First-principles data

When HfRhGe (space group P-62m, no. 189) is calculated with r2SCAN, the a is 6.569 Å, the lattice parameter c is 3.912 Å, the crystal density is 12.06 g/cc, the mean distance to the closest neighbouring atom is 2.603 Å, the shortest Rh nearest-neighbour distance is 2.516 Å and the first-shell Rh bond distance (max.) is 3.123 Å. Experiment gives it a = 6.591, c = 3.882 Å (X-ray powder diffraction).

When alpha-aluminum oxide (under biaxial strain of -3.6% in the (0001) plane, other dimensions fixed) is calculated with MACE-MPA-0 (machine-learned potential), the energy relative to the unstrained structure is 46.83 meV atom⁻¹ and the avg. in-plane stress (+ = tension) is -25.93 GPa.

We ran PBEsol on CuInOS (space group R3m, no. 160) and found that its cell volume per atom is 15 Å3/atom.

We ran PET-OMAD-S (machine-learned potential) on tin carbide (SnC) (space group P3m1, no. 156) and found that its E_form is 0.8 eV atom⁻¹.

We ran PBEsol on half-Heusler MnPdSb and found that its Debye temperature from elastic constants is 223.0 K.

When YScV2Si4S4 (space group I4mm) is calculated with LDA, the average DOS within approximately ±0.4 eV of the Fermi level is 0.461 states/eV per atom.

When TiVO4 (space group I-4m2) (started as F222) is calculated with PBE, the average DOS within approximately ±0.4 eV of the Fermi level is 0.440 states/eV per atom, the degree of spin polarisation around E_F is 88.89 % and the maximum local spin moment is 0.929 μ_B.

We ran AM05 on MgY2Se4 spinel and found that its computed E_g (direct) is 1.273 eV.

We ran HSE06@PBE on BaFCl (space group P4/nmm, no. 129) (+0.75% (001) biaxial strain) and found that its computed E_g is 6.9 eV.

We ran PET-MAD-S 1.6 (machine-learned potential) on Cd3SeTe2 (space group P3m1) (-1.2% uniaxial strain along [0001]) and found that its cell volume per atom is 33 Å3/atom.

We ran r2SCAN on SiGe (space group P-6m2) (+1.6% biaxial strain in the (0001) plane, other dimensions held) (remark: doubtful) and found that its direction-averaged optical dielectric constant is 13.14.

When NaLiHgTe2 (space group P-4m2, no. 115) is calculated with PBEsol, the harmonic mean of the directional hole effective masses is 0.171 m_e, the arithmetic mean of the Voigt and Reuss shear moduli is 11.42 GPa, the aggregate Young's modulus Y (VRH) is 30.40 GPa, the C11 is 49.20 GPa and the C12 is 15.54 GPa.

We ran MACE-MPA-0 (machine-learned potential) on Ba2PbSn3O9 (space group P4/mmm, no. 123) and found that its arithmetic mean of the Voigt and Reuss shear moduli is 80.72 GPa, its aggregate Young's modulus Y (VRH) is 202.1 GPa, its C11 is 243.6 GPa, its C12 is 82.24 GPa, its C13 is 80.45 GPa and its C33 is 249.1 GPa.

When Sc2AlInN4 (space group Pmm2, no. 25) (-1.6% (001) biaxial strain) is calculated with SevenNet-l3i5 (machine-learned potential), the energy relative to the unstrained structure is 7.207 meV atom⁻¹ and the avg. in-plane stress (+ = tension) is -6.510 GPa.

When Ag5MnO4 (space group Pmn21) is calculated with PBE+U, the cell volume per atom is 15 Å3/atom.

When BaSrHfSnO6 (space group F-43m, no. 216) is calculated with GW (G0W0@PBE), the computed E_g is 5.8 eV.

We ran vdW-DF-cx on a two-dimensional (2D) nanosheet of Mo4SSeTe6 (biaxial in-plane strain ε = +3%) and found that its average DOS within approximately ±0.2 eV of the Fermi level is 0.296 states/eV per atom.

We ran PBE on Ti3Co2Ni2Si5 (space group Pmm2, no. 25) (+1% (001) biaxial strain) and found that its cell volume per atom is 14 Å3/atom.

When dimanganese arsenide (Mn2As) (space group P4/nmm, no. 129) (spin polarization neglected) is calculated with LDA, the average DOS within approximately ±0.2 eV of the Fermi level is 1.139 states/eV per atom.

We ran LDA on Y3Sc4N7 (space group R3m, no. 160) and found that its computed E_g is 0.0 eV.

When InBi (space group P4/nmm) is calculated with r²SCAN+rVV10, the average DOS within approximately ±0.4 eV of the Fermi level is 0.255 states/eV per atom.

We ran PBEsol on NaYbS2 (space group R-3m, no. 166) (remark: without LO-TO splitting) and found that its ω_max(Γ) is 283 cm^-1.

When Ho5Mn3Co18B4 (space group P6/mmm, no. 191) is calculated with PBE, the cell volume per atom is 13 Å3/atom.

We ran MACE-MPA-0 (machine-learned potential) on BaSrFeBiO6 (space group F-43m, no. 216) (under biaxial strain of +3.6% in the (001) plane, other dimensions fixed) (remark: not the ground state) and found that its energy relative to the unstrained structure is 29.09 meV atom⁻¹ and its avg. in-plane stress (+ = tension) is 8.101 GPa.

We ran PBEsol on ordered Sn1.5Si1.5C (space group P3m1, no. 156) and found that its average DOS within approximately ±0.2 eV of the Fermi level is 0.351 states/eV per atom.

When YInGa4Al2N8 (space group Pm, no. 6) (-2.4% strain applied along the [100] axis) is calculated with PBEsol, the first-shell Y bond distance (max.) is 2.224 Å and the average Poisson strain is 0.716 %.

We ran EAM (force field) on Fe3Co2Pt (space group P-3m1, no. 164) (sheared by +1.12% between the [11-20] and [0001] axes) and found that its energy relative to the unstrained structure is 0.312 meV atom⁻¹ and its shear stress τ is 0.774 GPa.

When BaBi2Pb (space group P4/mmm, no. 123) is calculated with PET-OMat-S (machine-learned potential) (remark: without LO-TO splitting), the ω_max(Γ) is 105 cm^-1.

We ran MACE-MPA-0 (machine-learned potential) on InGaAlSb3 (space group Cm, no. 8) and found that its cell volume per atom is 32 Å3/atom.

We ran PBE on ψ-Au3In2 (under biaxial strain of +2% in the (0001) plane, other dimensions fixed) and found that its mean distance to the closest neighbouring atom is 2.858 Å, its shortest In nearest-neighbour distance is 2.826 Å and its first-shell In bond distance (max.) is 3.493 Å.

When HfZr2NbSi4 (space group Pmmm) is calculated with PET-OMAD-S (machine-learned potential) (remark: without LO-TO splitting), the ω_max(Γ) is 356 cm^-1.

We ran PET-MAD-S 1.6 (machine-learned potential) on YGa2N3 (space group P-3m1, no. 164) and found that its arithmetic mean of the Voigt and Reuss shear moduli is 94.94 GPa, its aggregate Young's modulus Y (VRH) is 247.5 GPa, its C11 is 380.1 GPa, its C12 is 156.8 GPa, its C13 is 95.22 GPa and its C33 is 433.2 GPa.